[GGA-PBE] In2AlPAs2 (Cm, #8): lattice constant a = 13.92 Å, lattice constant b = 4.209 Å, lattice constant c = 5.957 Å, density = 4.598 g/cm³, mean distance to the nearest neighbour = 2.486 Å, β of the conventional cell = 115.2 °
[GGA-PBEsol] BaMg2Zn2Si3 (P-4m2, #115), yttrium incorporated on the barium sublattice (Y(Ba)), 1 in 4: lattice constant a = 4.405 Å, lattice constant c = 8.129 Å, mean distance from the doped site to its 16 nearest neighbours = 3.328 Å, change in volume per atom = -2.459 %
[GGA-PBE] HfTiSi2C4 (P3m1, #156): lattice constant a = 3.251 Å, lattice constant c = 10.95 Å, density = 5.477 g/cm³, mean distance to the nearest neighbour = 1.959 Å, shortest distance between two atoms = 1.902 Å
[GGA-PBE] ZrNbZn2 (Amm2): lattice constant a = 4.109 Å, lattice constant b = 3.164 Å, lattice constant c = 10.91 Å, density = 7.372 g/cm³, mean distance to the nearest neighbour = 2.664 Å, shortest distance between two atoms = 2.507 Å
[GGA-PBE] AuCu3Sn4 (P2/m), Bi substituting for Sn (next to 2 Au and 4 Cu), 1 in 16: lattice constant a = 5.220 Å, lattice constant b = 4.266 Å, lattice constant c = 7.430 Å, mean distance from the doped site to its 6 nearest neighbours = 2.866 Å, change in volume per atom = 1.047 %
[rev-vdW-DF2] WTaS4 (P-6m2, #187): lattice constant a = 3.244 Å, lattice constant c = 12.28 Å
[GGA-PBEsol] Ga4Al4P3As5 (Pm, #6), tin incorporated on the gallium sublattice (Sn(Ga)) (site 4 of 4), 1 in 8: lattice constant a = 6.879 Å, lattice constant b = 3.977 Å, lattice constant c = 12.98 Å, mean distance from the doped site to its 4 nearest neighbours = 2.590 Å, change in volume per atom = 1.893 %
[GGA-PBEsol] InAlPAs (P3m1, #156): lattice constant a = 4.063 Å, lattice constant c = 6.720 Å, density = 4.281 g/cm³, mean distance to the nearest neighbour = 2.472 Å, shortest distance between two atoms = 2.443 Å
[PBE+D3(BJ)] BiSbSeTe2 (C2/m): lattice constant a = 19.87 Å, lattice constant b = 4.241 Å, lattice constant c = 7.357 Å, density = 7.177 g/cm³, mean distance to the nearest neighbour = 2.994 Å, β of the conventional cell = 97.07 °
[rVV10] orthorhombic germanium selenide: lattice constant a = 11.26 Å, lattice constant b = 3.947 Å, lattice constant c = 4.492 Å; vs experiment: a = 10.842, b = 3.839, c = 4.395 Å (295 K, powder XRD, on the paper's own axes)
[GGA-PBEsol] C54-titanium disilicide: lattice constant a = 4.758 Å, lattice constant b = 8.177 Å, lattice constant c = 8.505 Å, density = 4.177 g/cm³, mean distance to the nearest neighbour = 2.523 Å, shortest distance between two atoms = 2.517 Å; vs experiment: a = 4.8, b = 8.27, c = 8.55 Å (quoted from Rosenkranz and Frommeyer, on the paper's own axes), density = 4.13 g/cm³ (orthorhombic, X-ray density)
[GGA-PBE] HfNb2VC4 (R3m, #160): lattice constant a = 3.153 Å, lattice constant c = 30.71 Å